Calculated properties

| formula | symmetry | system | functional | remark | result | observed |
|---|---|---|---|---|---|---|
| monoclinic HfSSe | #10 | -1.5% biaxial strain in the (100) plane | MACE-MPA-0+D3(BJ) (machine-learned potential) | - | average volume per atom 22.1 Å³ per atom | - |
| 6H-SiC | - | started as P63mc (form 2) | optB88-vdW | - | calculated band-gap energy 2.38 eV | band gap = 2.86 eV (α (mainly 6H), 298 K) |
| rhombohedral HfSiC2 | #160 | - | HSE06@PBE | - | calculated band-gap energy 2.07 eV | - |
| GeSiO4 | Cmmm | +2% uniaxial strain along [001], other dimensions held | GGA-PBE | - | calculated E_g (direct) 2.608 eV | - |
| trigonal PtSeTe | #164 | P-3m1 order with 25% unlike pairs | r²SCAN+D3(BJ) | - | heat of formation -0.40 eV atom⁻¹ | - |
| cubic SrTiO3 | Pm-3m | - | vdW-DF-cx | - | lowest Γ-point phonon frequency excluding acoustic modes (imaginary reported as negative) 18.85 1/cm | - |
| tetragonal Ba2HfRuO6 | #123 | -0.8% biaxial strain in the (001) plane | HSE03 | not the ground state; doubtful: the k-mesh, or the interpolation on it, may be too coarse | total magnetic moment per atom 0.21 Bohr magnetons per atom | - |
| orthorhombic TiW | #65 | -2% biaxial strain in the (001) plane | GGA-PBEsol | - | lowest Γ-point phonon frequency excluding acoustic modes (imaginary reported as negative) 152.6 1/cm | - |
| rhombohedral ordered Sn0.5Ge0.5S0.5Se0.5 | #160 | - | MACE-MPA-0 (machine-learned potential) | - | heat of formation -0.30 eV atom⁻¹ | - |
| cubic CsSb | #216 | - | r²SCAN | - | average volume per atom 83.9 Å³ per atom | CsSb (P212121): volume = 46.16 Å³/atom (diffraction) |
| TiS | P63/mmc | - | GGA-PBE | doubtful: it includes the strain energy of another functional's geometry | heat of formation -1.44 eV atom⁻¹ | formation enthalpy = -271.96 kJ/mol (NiAs type, 298 K) |
| vacancy-ordered double perovskite Rb2SnBr6 | - | - | GGA-PBE | - | calculated E_g (direct) 1.277 eV | - |
| TaSbO5 | P1 | P1 order with 67% unlike pairs | MACE-MPA-0 (machine-learned potential) | - | average volume per atom 14.2 Å³ per atom | - |
| spinel CoRh2O4 | - | - | r²SCAN | doubtful | hole effective mass (harmonic mean over directions) 1.636 m_0 | - |
| BiSbI6 | - | two-dimensional (2D) nanosheet, +1% uniaxial strain along a shortest lattice vector | HSE | - | electron affinity 3.96 eV | - |
| CdPbO2 | - | two-dimensional (2D) nanosheet | GGA-PBE | without LO-TO splitting | highest phonon wavenumber at q = 0 (without LO–TO splitting) 476 1/cm | - |
| GeS | R3m | -4.5% biaxial strain in the (0001) plane | GGA-PBEsol | - | average volume per atom 18.5 Å³ per atom | unstrained GeS (Pnma): volume = 20.54 Å³/atom (diffraction) |
| spinel LiTi2O4 | #227 | +1.5% biaxial strain in the (001) plane | MACE-MPA-0 (machine-learned potential) | - | strain-induced change in total energy 2.746 meV atom⁻¹; mean in-plane stress (negative in compression) 2.682 GPa | - |
| GeTe | - | sheet | optB88-vdW | - | electron affinity 3.57 eV | - |
| rhombohedral Rb2FeNiF6 | #160 | - | PBE+U | - | total magnetic moment per atom 0.20 Bohr magnetons per atom | - |
| cubic TiSiO4 | #216 | - | r²SCAN | - | heat of formation -3.13 eV atom⁻¹ | - |
| WSeTe | - | two-dimensional (2D) nanosheet | HSE | doubtful | ionization potential (IP) 5.65 eV | - |
| trigonal PbSiGe2 | #156 | - | GGA-PBE | - | average volume per atom 27.1 Å³ per atom | - |
| trigonal CdSiCS | #156 | -1% uniaxial strain along [0001] | GW (G₀W₀@PBEsol) | - | calculated band-gap energy 1.60 eV | - |